Simulation summary

Formula	Symmetry	experiment	Functional	Average volume per atom [A^3/atom]
PbI2	Pa-3	PbI2 (R-3m): volume = 41.84 Å³/atom (diffraction)	DFT (PBE)	43.2